First-principles data

Task: estimate the GW (G0W0@PBE) result for SnGeSi6 in P-42m (at 1.5 GPa).
Answer: computed band gap 0.52 eV

Q: What does DFT-LDA give for Sn2S3Se in P21/m?
A: The computed band gap is 0.67 eV.

In experiments on MgZn2O3 (alloy, P63mc), the band gap is 3.99 eV (film, optical transmission).
Task: estimate the GW (G0W0@PBE) result for MgZn2O3 in P3m1.
Answer: computed band gap 2.60 eV

Q: What does B3LYP give for rubidium niobate (RbNbO3) in P4mm?
A: The computed band gap is 3.45 eV.

Task: estimate the DFT (PBEsol) result for ZrSn2PtSe8 in C2/m (cell parameters taken from ZrSn2PtS8).
Answer: computed band gap 0.00 eV

As measured, In0.5Al0.5P (zincblende random alloy, F-43m) has a smallest direct gap of 2.6 eV (film, low-temperature optical absorption).
Q: What does PBE0@PBE give for InAlP2 in P-4m2?
A: The computed band gap is 2.91 eV.

Task: estimate the DFT-LDA result for BaPbZr2O6 in Pmm2 (-3.6% uniaxial strain along [100], other dimensions held).
Answer: computed band gap 3.32 eV

Q: What does GFN1-xTB (tight binding) give for W4S3Se5 in P3m1?
A: The computed band gap is 1.19 eV.

Q: What does DFT-LDA give for Sc3YAl2N6 in C2/m?
A: The computed band gap is 0.35 eV.

Q: What does rev-vdW-DF2 give for TiCl4 in P2/c (-1.6% biaxial strain in the (001) plane)?
A: The computed band gap is 2.30 eV.

Task: estimate the DFT (PBEsol) result for Ca4BiAs in I4mm (external pressure of 2 GPa).
Answer: computed band gap 0.00 eV

Q: What does rVV10 give for CeYCo4Si4 in C2/m (+2% (001) biaxial strain, out-of-plane dimension fixed)?
A: The computed band gap is 0.00 eV.